DFT (r2SCAN) predicts that Sr2NbWO6 in P4/m has a V/N of 12.9 Å³/atom.

PET-MAD-S 1.6 (machine-learned potential) gives t-zirconium(IV) oxide (biaxial ε∥ = +3%, (001) plane) a V/N of 11.9 Å³/atom. In experiments on unstrained ZrO2 (P42/nmc), the volume is 11.13 Å³/atom (diffraction).

GFN1-xTB (tight binding) predicts that 4H-carborundum (P63mc starting geometry (form 1)) has a V/N of 11.3 Å³/atom. Experiment gives SiC (R3m) a volume of 10.33 Å³/atom (diffraction).

MACE-MPA-0 (machine-learned potential) gives hafnium(IV) oxide in P3₂21, No. 154 a V/N of 22.9 Å³/atom. In experiments on HfO2 (P21/c), the volume is 11.53 Å³/atom (diffraction).

DFT-PBE gives NaCl-type stannous selenide a V/N of 27.8 Å³/atom. When SnSe (Fm-3m) is measured, the volume is 27.27 Å³/atom (diffraction).

DFT-PBE gives RuCo2IrSi8 in R3m a V/N of 14.1 Å³/atom.

PBE+U predicts that LiFeSe2O8 in C2/m has a V/N of 13.2 Å³/atom.

DFT-PBEsol gives the gold iron telluride AuFeTe₂ in Cm, No. 8 (ε_[100] = +4.5%, uniaxial) a V/N of 27.1 Å³/atom.